{"compound": "MnFe4", "space_group": "I4/mmm", "method": "OFR2", "atomic volume [Å3/atom]": 10.9}
{"compound": "Nb4Co4Ga2SbAs", "space_group": "I-4", "method": "MACE-MPA-0 (machine-learned potential)", "atomic volume [Å3/atom]": 16.3}
{"compound": "rhombohedral Al₄PtRu", "space_group": "R-3m", "method": "PET-OMAD-S (machine-learned potential)", "atomic volume [Å3/atom]": 16.8}
{"compound": "rhombohedral Mg₃O₈V₂", "space_group": "R-3m", "method": "PET-OMat-S (machine-learned potential)", "atomic volume [Å3/atom]": 11.7}
{"compound": "monoclinic Ge₂Mg₂P₃Sb", "space_group": "C2", "method": "HSE06 hybrid DFT", "atomic volume [Å3/atom]": 23.9}
{"compound": "monoclinic Mg₂O₈TeW", "space_group": "P2", "method": "PET-OMat-S+D3(BJ) (machine-learned potential)", "atomic volume [Å3/atom]": 11.2}
{"compound": "orthorhombic AuGa₂SnSr", "space_group": "Imm2", "method": "PET-MAD-S 1.6 (machine-learned potential)", "atomic volume [Å3/atom]": 23.1}
{"compound": "orthorhombic O₃SiSr", "space_group": "Pna2₁", "method": "HSE06 hybrid DFT", "atomic volume [Å3/atom]": 17.2, "expt.": "O3SiSr (C2/c): volume = 14.92 Å³/atom (293 K, diffraction)"}
{"compound": "orthorhombic BiFeO₃", "method": "r2SCAN meta-GGA", "remark": "not the ground state", "atomic volume [Å3/atom]": 12.1, "expt.": "BiFeO3 (R3c): volume = 12.40 Å³/atom (10 K, diffraction)"}
{"compound": "tetragonal Mg₅SSe₄", "space_group": "I-4", "method": "PET-MAD-S 1.6 (machine-learned potential)", "atomic volume [Å3/atom]": 25.6}
{"compound": "tetragonal Pd₂Si₂Y", "space_group": "I4/mmm", "method": "SevenNet-0 (machine-learned potential)", "atomic volume [Å3/atom]": 17.3}
{"compound": "monoclinic AsBi₂TeY₄", "space_group": "P2/m", "method": "DFT (PBEsol)", "atomic volume [Å3/atom]": 28.0}
{"compound": "tetragonal Mg₂ScY₃", "space_group": "P4/mmm", "method": "DFT (PBEsol)", "atomic volume [Å3/atom]": 26.9}
{"compound": "VRh4Pt4", "space_group": "I4/mmm", "method": "DFT (PBEsol)", "atomic volume [Å3/atom]": 14.0}
{"compound": "trigonal CoMn₂O₆", "space_group": "P-31m", "method": "rVV10", "remark": "doubtful", "atomic volume [Å3/atom]": 10.4}
{"compound": "B-O₅Ta₂", "method": "r2SCAN meta-GGA", "atomic volume [Å3/atom]": 12.0, "expt.": "O5Ta2 (Pmmm): volume = 12.73 Å³/atom (diffraction)"}
{"compound": "MnCr2TaO8", "space_group": "Cmmm", "method": "DFT (PBEsol)", "remark": "not the ground state", "atomic volume [Å3/atom]": 10.0}
{"compound": "FeCu4Se2S2", "space_group": "Fmm2", "method": "MACE-MPA-0 (machine-learned potential)", "atomic volume [Å3/atom]": 18.3}
{"compound": "tetragonal LuNbO₄", "space_group": "I4₁/amd", "method": "DFT (PBEsol)", "atomic volume [Å3/atom]": 13.9}
{"compound": "monoclinic Hf₂S₅SeTi", "space_group": "Cm", "method": "HSE06+D3", "atomic volume [Å3/atom]": 22.1}
{"compound": "rhombohedral Co₃Ni", "space_group": "R-3m", "method": "DFT (PBEsol)", "atomic volume [Å3/atom]": 10.4}
{"compound": "AuCu4MgZn3", "space_group": "Fmm2", "method": "SevenNet-l3i5 (machine-learned potential)", "atomic volume [Å3/atom]": 14.1}
{"compound": "rhombohedral KN₃", "space_group": "R-3m", "method": "HSE06 hybrid DFT", "atomic volume [Å3/atom]": 20.9, "expt.": "KN3 (I4/mcm): volume = 16.62 Å³/atom (diffraction)"}
{"compound": "monoclinic AlAsGa₂STe₂", "space_group": "Cm", "method": "r2SCAN meta-GGA", "atomic volume [Å3/atom]": 27.1}
{"compound": "cubic BaF₈Ra₃", "space_group": "Pm-3m", "method": "HISS", "atomic volume [Å3/atom]": 21.2}
{"compound": "Sr2Bi3", "space_group": "Pnna", "method": "DFT (PBEsol)", "atomic volume [Å3/atom]": 34.2, "expt.": "volume = 35.03 Å³/atom (diffraction)"}
{"compound": "cubic BaIn₃Mn", "space_group": "Pm-3m", "method": "HSE06 hybrid DFT", "remark": "doubtful", "atomic volume [Å3/atom]": 28.9}
{"compound": "cubic CaCu₃Ge₄O₁₂", "space_group": "Im-3", "method": "r2SCAN+rVV10", "atomic volume [Å3/atom]": 9.3}
{"compound": "rhombohedral F₃InO₃Tl₂W", "space_group": "R3", "method": "DFT-LDA", "atomic volume [Å3/atom]": 17.5}
{"compound": "zinc-blende BePo", "space_group": "F-43m", "method": "HSE06 hybrid DFT", "atomic volume [Å3/atom]": 24.9}
{"compound": "SrHN", "space_group": "Cmcm", "method": "TM", "atomic volume [Å3/atom]": 14.8}
{"compound": "ZrTiAs2", "space_group": "R3m", "method": "PET-OMat-S (machine-learned potential)", "atomic volume [Å3/atom]": 19.1}